First-principles data

HSE06@PBE run on zinc-blende GaP (F-43m) finished: calculated VBM–CBM gap = 2.25 eV [observed: band gap 2.2 eV (surface-barrier photoresponse)]
GLLB-SC run on SiSn (P63mc, #186) finished: calculated VBM–CBM gap = 0.43 eV
PW91 run on 3C-SiC finished: calculated VBM–CBM gap = 1.41 eV [observed: band gap 2.4 eV (3C, zincblende, 298 K)]
DFT (PBE) run on Sr2Hf2Pb2As (Cc, #9) finished: calculated VBM–CBM gap = 0.00 eV
DFT (PBEsol) run on InAl4P5(11-20) (R3m, #160), film thickness 5.9 Å finished: calculated VBM–CBM gap = 0.45 eV
DFT-LDA run on rhombohedral CrBr3 finished: calculated VBM–CBM gap = 1.14 eV [observed: optical gap 1.68 eV (4.2 K, optical absorption)]
HSE06@PBE run on Sn2Pt2S3Se5 (Pm, #6), freestanding sheet, 1L nanosheet finished: calculated VBM–CBM gap = 2.05 eV
HSE06@PBE run on BiSbSeTe2 (R3m), sheet, 3 layers finished: calculated VBM–CBM gap = 0.49 eV
DFT (PBE) run on Si2Ge2H, sheet finished: calculated VBM–CBM gap = 0.71 eV
HSE06 hybrid DFT run on Ni4TiSiO8 (F-43m, #216) finished: calculated VBM–CBM gap = 4.20 eV
revPBE run on HfIrSi2(100) (Pmn21, #31), film thickness 8.1 Å finished: calculated VBM–CBM gap = 0.00 eV
DFT-LDA run on KNaGa3 (I4/mmm, #139) finished: calculated VBM–CBM gap = 0.00 eV
DFT (PBE) run on scheelite-type ZrGeO4 finished: calculated VBM–CBM gap = 3.93 eV
DFT (PBEsol) run on Cd2ZnTe3 (Imm2), (100) surface, 8.9 Å film finished: calculated VBM–CBM gap = 1.54 eV
DFT-LDA run on SnSi2Ge3 (Cm) finished: calculated VBM–CBM gap = 0.20 eV
DFT (PBE) run on θ-Al2O3(100) (C2/m, #12), film thickness 5.8 Å finished: calculated VBM–CBM gap = 4.15 eV [observed: bulk Al2O3 (θ, C2/m): band gap 7.4 eV]
HSE06@PBE run on CaCdBr4 (P2/m, #10), freestanding sheet, 3-layer slab finished: calculated VBM–CBM gap = 4.28 eV
DFT (PBE) run on TiS2 (Pca21, #29) finished: calculated VBM–CBM gap = 0.35 eV [observed: TiS2 (C6 (CdI2 type), P-3m1): optical gap 0.7 eV (298 K, near-stoichiometric, slightly Ti-rich)]
DFT (PBE) run on La2OS2(010) (Pnma, #62), film thickness 4.1 Å finished: calculated VBM–CBM gap = 2.74 eV
r2SCAN meta-GGA run on Al6As5P(010) (Cm, #8), film thickness 12.1 Å finished: calculated VBM–CBM gap = 1.42 eV
DFT (PBEsol) run on ThCo2Sn2 (P4/nmm), (100) surface, 4.4 Å film finished: calculated VBM–CBM gap = 0.00 eV
HSE06 hybrid DFT run on AgHF2 (R-3m), (10-10) surface, 8.9 Å film finished: calculated VBM–CBM gap = 2.73 eV
HSE06@PBE run on HfZrS4 (C2/m, #12), freestanding sheet, 1L nanosheet finished: calculated VBM–CBM gap = 2.04 eV
DFT-LDA run on GaAlAs2(010) (Cm, #8), film thickness 10.0 Å finished: calculated VBM–CBM gap = 1.32 eV
DFT-LDA run on HfTiS2Se2 (Cm, #8), freestanding sheet, 1L nanosheet finished: calculated VBM–CBM gap = 0.00 eV
rev-vdW-DF2 run on ScGe2SbSe5 (P3m1), sheet, 1 layer finished: calculated VBM–CBM gap = 0.77 eV
HSE06@PBE run on GaAl2As3 (Imm2, #44) finished: calculated VBM–CBM gap = 2.06 eV
DFT (PBE) run on cubic SrSnO3 (Pm-3m) (remark: doubtful) finished: calculated VBM–CBM gap = 1.10 eV [observed: SrSnO3 (Pnma): optical gap 3.88 eV (298 K, direct allowed, undoped sample, UV-visible absorption)]
HSE06@PBE run on hexagonal CdS(11-20), film thickness 8.4 Å finished: calculated VBM–CBM gap = 2.69 eV [observed: bulk CdS (P63mc): band gap 2.4 eV (bulk)]
DFT-LDA run on rutile SnO2 (P42/mnm) finished: calculated VBM–CBM gap = 0.62 eV [observed: band gap 3.6 eV (n-type)]
DFT (PBE) run on SrZn2AsSb (P3m1) finished: calculated VBM–CBM gap = 0.00 eV
r2SCAN+rVV10 run on BaAg2SnSe4(010) (I222, #23), film thickness 3.9 Å finished: calculated VBM–CBM gap = 2.06 eV [observed: bulk BaAg2SnSe4 (orthorhombic, I222): band gap 1.42 eV]